Simulation summary

## B4NAs2Bi (space group I-4)
SevenNet-l3i5 (machine-learned potential) results
K_0: 130 GPa

## Cu4AlGaS6 (space group Cm)
MACE-MPA-0 (machine-learned potential) results
K_0: 73 GPa

## Cd2Be2S3Se (space group R3m)
DFT (PBEsol) results
K_0: 69 GPa

## Ag6InSn (space group P-6m2)
DFT (PBEsol) results
K_0: 103 GPa

## rock salt LaSe (space group Fm-3m)
DFT (LDA) results
K_0: 83 GPa
experiment: bulk modulus 74 GPa (powder, synchrotron X-ray diffraction in a diamond anvil cell)

## CuGaAl2 (space group Cmcm)
SevenNet-l3i5 (machine-learned potential) results
K_0: 76 GPa

## CsBeAs (space group P-6m2)
MACE-MPA-0 (machine-learned potential) results
K_0: 41 GPa

## Hf2MoC3 (space group P-3m1)
PET-OMat-S (machine-learned potential) results
K_0: 268 GPa

## TiTaW2Mo4 (space group P4/mmm)
EAM (force field) results
K_0: 253 GPa

## AuAgSn (space group F-43m)
DFT (r2SCAN) results
K_0: 85 GPa

## Rb2SeSO5 (space group P1)
DFT (PBEsol) results
K_0: 16 GPa

## Ta2WTi3 (space group Amm2)
EAM (force field) results
K_0: 160 GPa